DFT results

HSE06 run on In₄Se₃ (No. 58) finished: lattice constant a = 12.476 Å, lattice constant b = 15.791 Å, lattice constant c = 4.102 Å [experimental value: a = 12.308 Å (single crystal, single-crystal X-ray diffraction, on the paper's own axes)]
AM05 run on celestine (SrSO₄) finished: lattice constant a = 8.382 Å, lattice constant b = 5.394 Å, lattice constant c = 6.904 Å [experimental value: a = 8.377, b = 5.35, c = 6.873 Å (diffraction, on the paper's own axes)]
OFR2 run on Pb4Ga4GeS12 (P-421c) finished: lattice constant a = 12.700 Å, lattice constant c = 6.095 Å [experimental value: a = 12.673, c = 6.128 Å (tetragonal)]
HSEsol run on Ba₃Bi₂TeO₉ (No. 165) finished: lattice constant a = 6.151 Å, lattice constant c = 14.613 Å [experimental value: a = 6.183, c = 14.864 Å (diffraction)]
HSE06 run on NaLuS₂ (No. 166) finished: lattice constant a = 3.910 Å, lattice constant c = 19.990 Å [experimental value: a = 3.891 Å (X-ray diffraction)]
BLYP run on δ-AuSn (No. 194) finished: lattice constant a = 4.528 Å, lattice constant c = 5.873 Å [experimental value: a = 4.322, c = 5.523 Å (hP4)]
SCAN run on BaSn₂S₅ (No. 56) finished: lattice constant a = 6.692 Å, lattice constant b = 10.725 Å, lattice constant c = 11.536 Å [experimental value: a = 6.674, b = 10.607, c = 11.394 Å (293 K, diffraction, on the paper's own axes)]
HSE06+D3 run on rock-salt PbTe (Fm-3m) finished: lattice constant a = 6.394 Å [experimental value: a = 6.462 Å (cubic, 299 K)]